Calculated properties

With DFT-PBEsol, we obtain for TaWCo6 [P-6m2, no. 187] (biaxially strained by +0.75% in the (11-20) plane) a unit-cell parameter a of 5.093 angstrom, a unit cell dimension c of 4.100 angstrom, a density of 13.04 g cm⁻³, an average nearest-neighbor distance of 2.451 angstrom, a distance from cobalt to the closest atom in its first coordination shell of 2.399 angstrom and a maximum first-shell bond length around cobalt of 2.681 angstrom.
With DFT-PBE, we obtain for Cr3SiO8 [Pmmm, no. 47] (uniaxial [001] strain of +0.8%) a unit-cell parameter a of 2.843 angstrom, a cell parameter along the b axis of 6.236 angstrom, a unit cell dimension c of 6.315 angstrom, a density of 4.629 g cm⁻³, an average nearest-neighbor distance of 1.866 angstrom and a distance from oxygen to the closest atom in its first coordination shell of 1.835 angstrom.
Calculations on HfTi3Si4 [Pm, no. 6] (biaxially strained by -1% in the (001) plane) with DFT-PBEsol yield a unit-cell parameter a of 4.985 angstrom, a cell parameter along the b axis of 3.617 angstrom, a unit cell dimension c of 6.623 angstrom, a density of 6.040 g cm⁻³, an average nearest-neighbor distance of 2.477 angstrom and a distance from titanium to the closest atom in its first coordination shell of 2.534 angstrom.
Calculations on ZrVS4 [P-6m2, no. 187] (biaxially strained by +0.5% in the (0001) plane) with PBE+D3(BJ) yield a unit-cell parameter a of 3.374 angstrom, a unit cell dimension c of 11.67 angstrom, a density of 3.902 g cm⁻³, an average nearest-neighbor distance of 2.471 angstrom, a distance from zirconium to the closest atom in its first coordination shell of 2.531 angstrom and a maximum first-shell bond length around zirconium of 2.531 angstrom.
With DFT-PBEsol, we obtain for K2FI [P4/mmm, no. 123] (P = 1 GPa) a unit-cell parameter a of 3.722 angstrom, a unit cell dimension c of 7.483 angstrom, a density of 3.590 g cm⁻³, an average nearest-neighbor distance of 3.145 angstrom and a F-site bond length averaged over the 8 nearest neighbours of 3.050 angstrom.
With DFT-r2SCAN, we obtain for SnSi3O8 [C2/m] (+1% biaxial strain in the (100) plane) a unit-cell parameter a of 8.478 angstrom, a cell parameter along the b axis of 5.722 angstrom, a unit cell dimension c of 4.390 angstrom, a density of 5.163 g cm⁻³, an average nearest-neighbor distance of 1.811 angstrom and a distance from silicon to the closest atom in its first coordination shell of 1.768 angstrom.
With DFT-PBE, we obtain for Y3In2AlN6 [P4mm] a unit-cell parameter a of 3.404 angstrom, a unit cell dimension c of 13.88 angstrom, a density of 6.271 g cm⁻³ and an average nearest-neighbor distance of 2.229 angstrom.
With DFT-PBE, we obtain for TaNbMo3 [R3m, no. 160] (uniaxial [1-100] strain of +3.6%) a unit-cell parameter a of 4.650 angstrom, a unit cell dimension c of 13.82 angstrom, a density of 11.07 g cm⁻³, an average nearest-neighbor distance of 2.729 angstrom, a distance from tantalum to the closest atom in its first coordination shell of 2.766 angstrom and a maximum first-shell bond length around tantalum of 3.247 angstrom.
With DFT-PBEsol, we obtain for Zn3SSe2 [I-4m2] (-3% uniaxial strain along [001]) a unit-cell parameter a of 3.967 angstrom, a unit cell dimension c of 16.12 angstrom, a density of 5.053 g cm⁻³, an average nearest-neighbor distance of 2.382 angstrom, a distance from sulfur to the closest atom in its first coordination shell of 2.341 angstrom and a maximum first-shell bond length around sulfur of 2.341 angstrom.
Calculations on HfTiSi4 [F222, no. 22] with DFT-PBE yield a unit-cell parameter a of 4.948 angstrom, a cell parameter along the b axis of 8.484 angstrom, a unit cell dimension c of 8.765 angstrom, a density of 6.113 g cm⁻³ and an average nearest-neighbor distance of 2.598 angstrom.
Calculations on Ge3SiC2 [P3m1, no. 156] (P = 0.5 GPa) with r2SCAN+rVV10 yield a unit-cell parameter a of 3.040 angstrom, a unit cell dimension c of 11.40 angstrom, a density of 4.912 g cm⁻³, an average nearest-neighbor distance of 1.974 angstrom, a distance from germanium to the closest atom in its first coordination shell of 1.973 angstrom and a maximum first-shell bond length around germanium of 2.511 angstrom.
Experimentally, Sr2MgB2O6 (C2/m) has a = 9.046, b = 5.158, c = 6.103 Å (single crystal, 113 K, single-crystal X-ray diffraction, on the paper's own axes). With DFT-PBE, we obtain for Sr2MgB2O6 [C2/m] (+1.5% biaxial strain in the (010) plane) a unit-cell parameter a of 9.263 angstrom, a cell parameter along the b axis of 5.160 angstrom, a unit cell dimension c of 6.288 angstrom, a density of 3.998 g cm⁻³, an average nearest-neighbor distance of 1.682 angstrom and a distance from oxygen to the closest atom in its first coordination shell of 1.386 angstrom.
In the lab, unstrained GeO2 (rutile, P42/mnm) shows a = 4.395, c = 2.859 Å. In the lab, unstrained GeO2 (tetragonal, P42/mnm) shows a density of 6.3 g/cm³. With DFT-PBEsol, we obtain for rutile GeO2 [P42/mnm] (+1% biaxial strain in the (001) plane) a unit-cell parameter a of 4.470 angstrom, a unit cell dimension c of 2.870 angstrom, a density of 6.059 g cm⁻³, an average nearest-neighbor distance of 1.883 angstrom, a distance from germanium to the closest atom in its first coordination shell of 1.883 angstrom and a maximum first-shell bond length around germanium of 1.941 angstrom.
Experimentally, Ti (β (bcc), Im-3m) at ambient pressure has a = 3.307 Å (above 900 °C). Experimentally, Ti (β, bcc, Im-3m) at ambient pressure has a density of 4.4 g/cm³ (high-temperature phase). Calculations on Ti [Im-3m, no. 229] (P = 6 GPa) with DFT-PBE yield a unit-cell parameter a of 3.194 angstrom, a density of 4.877 g cm⁻³, an average nearest-neighbor distance of 2.766 angstrom, a distance from titanium to the closest atom in its first coordination shell of 2.766 angstrom, a maximum first-shell bond length around titanium of 2.766 angstrom and a ΔV/V0 of -5.022 %.
Calculations on MoWO6 [P4/mmm, no. 123] with DFT-PBE yield a unit-cell parameter a of 5.412 angstrom, a unit cell dimension c of 3.827 angstrom, a density of 5.568 g cm⁻³, an average nearest-neighbor distance of 1.910 angstrom, a distance from oxygen to the closest atom in its first coordination shell of 1.909 angstrom and a maximum first-shell bond length around oxygen of 1.918 angstrom.
Calculations on HfSeS [P-3m1, no. 164] with PBE+D3(BJ) yield a unit-cell parameter a of 3.663 angstrom, a unit cell dimension c of 23.71 angstrom, a density of 6.981 g cm⁻³, an average nearest-neighbor distance of 2.605 angstrom, a distance from selenium to the closest atom in its first coordination shell of 2.657 angstrom and a maximum first-shell bond length around selenium of 2.658 angstrom.